DFT results

NaPb3 (Pm-3m) was studied in PET-OMat-S (machine-learned potential) (remark: without LO-TO splitting), where its highest-frequency Γ mode without LO–TO splitting equals 132 cm^-1.

Within PBE+D3(BJ), orthorhombic SrSnO3 (strontium tin oxide) (Imma) (biaxial ε∥ = -1.5%, (001) plane) is found to have an average volume per atom of 13.5 Å³/atom. In experiments on unstrained SrSnO3 (Pnma), the volume is 13.07 Å³/atom (diffraction).

Within PBEsol, trigonal Ga2AlN3 (P3m1) (biaxial ε∥ = +0.8%, (10-10) plane) is found to have a calculated smallest valence-to-conduction band gap at the same k-point of 2.206 eV. Experimentally, Ga2AlN3 (alloy, P63mc) has a band gap of 4.09 eV (film, photoluminescence peak).

Ge5Si2C (P3m1) was studied in PBEsol, where its average volume per atom equals 19.1 Å³/atom.

rhombohedral Li4In2GaAs (R-3m) was studied in MACE-MPA-0 (machine-learned potential) (remark: without LO-TO splitting), where its highest-frequency Γ mode without LO–TO splitting equals 320 cm^-1.

monoclinic ordered Hf0.5Ti0.5O2 (Cm) was studied in PBEsol, where its average volume per atom equals 13.1 Å³/atom.

trigonal ordered Al0.25Ga0.75N (P3m1) (uniaxially strained by -1.5% along [11-20]) was studied in PBE, where its electron effective mass m* equals 0.21 m_e.

Within revTPSS, IrPt2 (Immm) (remark: doubtful: the average over energy may be far from the value at the Fermi level itself, and can even change the other way) is found to have a mean density of states in a window of roughly ±0.2 eV centred on EF of 1.706 states/eV per atom.

Within LDA, rhombohedral ordered AlTe0.5Se0.5 (R3m) is found to have a C13 of 10.44 GPa, a C33 of 31.77 GPa and a C44 of 9.14 GPa.

Within PBEsol, TlSe-type thallium indium sulfide (I4/mcm) (remark: without LO-TO splitting) is found to have a highest-frequency Γ mode without LO–TO splitting of 332 cm^-1.

Within PBE+D4, tetragonal CuSe (cupric selenide) (P4_2/mmc) is found to have a mean density of states in a window of roughly ±0.2 eV centred on EF of 0.346 states/eV per atom and a mean Fermi velocity ⟨vF⟩ of 7.388 10⁵ m/s.

hexagonal WSnS4 (P-6m2) (biaxial ε∥ = +1.2%, (0001) plane) was studied in PBE+D3(BJ), where its energy relative to the unstrained structure equals 4.108 meV/atom and its average in-plane stress (tensile positive) equals 2.845 GPa.

orthorhombic MgScGaO4 (Imma) was studied in MACE-MPA-0 (machine-learned potential), where its E_form equals -2.83 eV/atom.

trigonal InGa3Se3S (P3m1) was studied in PBE+D4 (remark: doubtful: it includes the strain energy of another functional's geometry), where its E_form equals -0.54 eV/atom.

A sheet of SnGeRhVTe6 (+1.2% biaxial strain in its plane) was studied in r2SCAN (remark: doubtful), where its ionization potential (IP) equals 5.18 eV.

Within PBEsol, orthorhombic Ba3ZrTi2O9 (Pmm2) (at a pressure of 2.5 GPa) (remark: doubtful) is found to have a hole effective mass (harmonic mean over directions) of 1.265 m_e.